DFT results

Pb31Se32S (C2/m) | HSEsol | V/N 28.2 Å³/atom
Ta2W2As (Imm2) | r2SCAN | formation enthalpy -0.17 eV/atom
Ni4Be2Zn2Si (I4mm) | r2SCAN (remark: the magnetic order is undecided) | magnetic moment per atom 0.00 μB/atom
Na23AuSi12O36(2-10) slab (P1) | r2SCAN (remark: may be polar) | surface energy per unit area 0.60 J m⁻²
Pb3Ru4O13 (Pmma), neutral missing oxygen atom (VO) | r2SCAN | total magnetic moment change ΔM upon vacancy formation 0.00 μ_B
Ba2AgNb3O10 (I-4m2) | r2SCAN | magnetic moment per atom 0.00 μB/atom
Ba3ScPt2Zn2O3 (P4/nmm) | r2SCAN | shear modulus G 25 GPa | Young's modulus 61 GPa
Pt3InSn5(201) slab (C2/m) | r2SCAN | work function 4.35 eV
PbGaF7 (P21) | HSE06 | calculated E_gap 3.29 eV
La5Al3Ti3O18(1-10) slab (P-1) | r2SCAN | surface energy per unit area 1.31 J m⁻²
Ir2Zn2B (P4/mbm) | PBEsol | V/N 13.2 Å³/atom [lab value: Ir2Zn2B (Cmcm): volume 12.73 Å³/atom (diffraction)]
MgAlBO4 (I-4) | r2SCAN | density ρ 2.95 g/cm3 | ΔE vs. competing phases 75 meV/atom | energy of cohesion 6.20 eV/atom [lab value: MgAlBO4 (sinhalite, Pnma): density 3.5 g/cm³]
LuHfN2 (I41/amd) | r2SCAN | bulk elastic modulus 237 GPa
TaS3 (P21/m) | r2SCAN+rVV10 | E_exf per unit area 27.5 meV Å⁻² | exfoliation energy without dispersion correction 6.9 meV Å⁻²
Cr3Sb5O16 (C2/c) | r2SCAN+U | shear modulus G 101 GPa | Young's modulus 253 GPa
Ba3SrC6 (P21), nitrogen-on-carbon substitution (NC) | derived from HSE06, and from a hydrogen-like model (on r2SCAN+rVV10's band mass), and from the study of a defect (r2SCAN+rVV10, against HSE06's band edges) | formation energy of the ionized donor at the CBM 0.41 eV
Lu27In7ZrN35 (R3) | r2SCAN | density ρ 11.03 g/cm3 | ΔE vs. competing phases 51 meV/atom | energy of cohesion 6.01 eV/atom | D(E_F) 0.07 per eV per atom
HfSb2 (I4/mcm), (211) surface | r2SCAN+rVV10 | work function 4.91 eV
L12 TiAl3(221) slab (Pm-3m) | r2SCAN | surface energy per unit area 1.40 J m⁻²
PbCd14Te16 (P-42m) | r2SCAN+rVV10 | formation enthalpy -0.46 eV/atom
Co2TeO6 (P-31m) | r2SCAN+U | density ρ 6.78 g/cm3 | ΔE vs. competing phases 65 meV/atom
SrSn2Bi(10-11) slab (R-3m) | r2SCAN+rVV10 | surface energy per unit area 0.55 J m⁻²
BaNi3Co2O10 (Cmcm) | r2SCAN+U+rVV10 | shear modulus G 43 GPa | Young's modulus 112 GPa
Zn3SeS2 (Cc), interstitial hydrogen (H_{i}) | the study of a defect (r2SCAN, against HSE06's band edges) | energy of formation of the defect with the Fermi energy at the gap centre, in the growth limit that favours it 2.06 eV
Ba2PCl (R-3m) | r2SCAN+rVV10 | bulk elastic modulus 32 GPa
FeTi15O32(101) slab (I-4m2), on: anion | r2SCAN+U | energy of adsorption E_ad of H bound to an anion -2.33 eV
Mn2Pd6B (Fm-3m) | r2SCAN | maximum local moment m_max 4.36 μ_B | volume magnetization μ_0M 0.85 T | unsigned degree of spin polarisation at E_F 49 % | energy by which FM order is favored over the best competing order 28 meV per magnetic atom
Tl2In3Re5O20 (C2/c) | r2SCAN | Wulff-averaged surface energy 0.12 J m⁻² | percentage area of the main crystallographic form in the equilibrium habit 28 % | flatness of the crystal's equilibrium form 1.04 | elongation of the crystal's equilibrium form 1.12 | Wulff shape sphericity Ψ 0.93 | energy of formation for a particle 5 nanometres in size -1.594 eV/atom
MgNiTi4O10 (Pmma) | HSE06 | magnetic moment per atom 0.00 μB/atom
HP-(VO)2P2O7 | r2SCAN+U | formation enthalpy -2.47 eV/atom
TiAuAl2(212) slab (P4/mmm) | r2SCAN | work function 4.31 eV
NaSr2Si2PN6 (P21/c) | r2SCAN | formation enthalpy -1.15 eV/atom